At the r²SCAN level, NbMnFe [Imma] (+2% uniaxial strain along [100]) shows a lattice constant a of 4.765 Å, a lattice constant b of 4.838 Å, a lattice constant c of 6.646 Å, a density of 8.830 g/cm³, a mean distance to the nearest neighbour of 2.499 Å and a shortest distance from Mn to its first shell of neighbours of 2.376 Å. According to r²SCAN, ZrHfB [P2/m] has a lattice constant a of 5.518 Å, a lattice constant b of 3.181 Å, a lattice constant c of 11.47 Å, a density of 9.373 g/cm³, a mean distance to the nearest neighbour of 2.477 Å and a β of the conventional cell of 99.02 °. According to r²SCAN, ordered MgS$_{0.2}$Se$_{0.8}$ [Immm] has a lattice constant a of 3.824 Å, a lattice constant b of 5.414 Å, a lattice constant c of 19.14 Å, a density of 3.935 g/cm³ and a mean distance to the nearest neighbour of 2.680 Å. Measurements on PdSe2 (distorted pyrite-type orthorhombic, Pbca) find a density of 6.77 g/cm³. According to rVV10, PdSe$_{2}$ [P2$_{1}$/c] has a lattice constant a of 4.256 Å, a lattice constant b of 5.906 Å, a lattice constant c of 6.042 Å, a density of 6.423 g/cm³, a mean distance to the nearest neighbour of 2.476 Å and a β of the conventional cell of 115.8 °. Experimentally, HgSrGeSe4 (Ama2) has a = 10.838, b = 10.746, c = 6.638 Å (293 K, diffraction, on the paper's own axes) and a density of 5.814 g/cm³ (orthorhombic, 153 K, calculated from the unit cell). At the r²SCAN level, HgSrGeSe$_{4}$ [Ama2] shows a lattice constant a of 10.95 Å, a lattice constant b of 10.86 Å, a lattice constant c of 6.721 Å, a density of 5.624 g/cm³ and a mean distance to the nearest neighbour of 2.512 Å. At the r²SCAN level, In$_{7}$P$_{5}$As$_{2}$ [I-4m2] shows a lattice constant a of 4.218 Å, a lattice constant c of 41.69 Å, a density of 4.962 g/cm³ and a mean distance to the nearest neighbour of 2.574 Å. At the r²SCAN level, Ge$_{7}$Si$_{2}$C$_{3}$ [P3m1] shows a lattice constant a of 3.556 Å, a lattice constant c of 18.00 Å, a density of 5.058 g/cm³ and a mean distance to the nearest neighbour of 2.109 Å. At the r²SCAN level, InHf$_{3}$O [Cmcm] (-1.5% biaxial strain in the (001) plane) shows a lattice constant a of 3.215 Å, a lattice constant b of 11.32 Å, a lattice constant c of 9.514 Å, a density of 12.78 g/cm³, a mean distance to the nearest neighbour of 2.376 Å and a shortest distance from In to its first shell of neighbours of 2.940 Å. At the GGA-PBEsol level, InZnCa [C2/m] shows a lattice constant a of 10.85 Å, a lattice constant b of 4.603 Å, a lattice constant c of 7.365 Å, a density of 5.289 g/cm³, a mean distance to the nearest neighbour of 2.815 Å and a β of the conventional cell of 131.2 °. At the r²SCAN level, AlAu$_{4}$Ag$_{4}$ [Cm] (-1% biaxial strain in the (001) plane) shows a lattice constant a of 12.02 Å, a lattice constant b of 4.104 Å, a lattice constant c of 8.645 Å, a density of 13.50 g/cm³, a mean distance to the nearest neighbour of 2.808 Å and a shortest distance from Ag to its first shell of neighbours of 2.784 Å. At the HSE level, TaLaN$_{2}$O [Fmmm] shows a lattice constant a of 7.886 Å, a lattice constant b of 8.002 Å, a lattice constant c of 8.243 Å, a density of 9.292 g/cm³ and a mean distance to the nearest neighbour of 2.140 Å. Measurements on unstrained SiC (2H wurtzite, P63mc) find a density of 3.2 g/cm³ (single crystal, X-ray density, X-ray diffraction). At the r²SCAN level, SiC [P-4m2] (+0.5% biaxial strain in the (001) plane) shows a lattice constant a of 2.940 Å, a lattice constant c of 9.855 Å, a density of 3.126 g/cm³, a mean distance to the nearest neighbour of 1.804 Å, a shortest distance from C to its first shell of neighbours of 1.714 Å and a longest distance from C to its first shell of neighbours of 1.864 Å. At the r²SCAN level, Al$_{3}$Ga$_{3}$N$_{5}$P [Pmm2] (-0.5% uniaxial strain along [010]) shows a lattice constant a of 3.268 Å, a lattice constant b of 3.258 Å, a lattice constant c of 13.69 Å, a density of 4.455 g/cm³, a mean distance to the nearest neighbour of 1.962 Å and a shortest distance from Ga to its first shell of neighbours of 1.964 Å. Measurements on C6H14N8NiO2 (P21/c) find a = 5.438, b = 6.677, c = 15.437 Å (single crystal, 100 K, single-crystal X-ray diffraction, on the paper's own axes). At the r2SCAN+rVV10 level, C$_{6}$H$_{14}$N$_{8}$NiO$_{2}$ [P2$_{1}$/c] (at 2 GPa) shows a lattice constant a of 5.224 Å, a density of 1.983 g/cm³, a mean distance to the nearest neighbour of 1.166 Å, a shortest distance from H to its first shell of neighbours of 1.013 Å and a longest distance from H to its first shell of neighbours of 1.093 Å. According to GGA-PBEsol, Cu$_{3}$Ag$_{3}$Co$_{2}$ [Amm2] has a lattice constant a of 2.667 Å, a lattice constant b of 11.79 Å, a lattice constant c of 6.707 Å, a density of 9.957 g/cm³ and a mean distance to the nearest neighbour of 2.530 Å. According to r²SCAN, Cu$_{7}$Rh [P-6m2] (at 5 GPa) has a lattice constant a of 4.025 Å, a lattice constant c of 7.201 Å, a density of 9.001 g/cm³, a mean distance to the nearest neighbour of 2.336 Å, a shortest distance from Cu to its first shell of neighbours of 2.324 Å and a longest distance from Cu to its first shell of neighbours of 2.630 Å.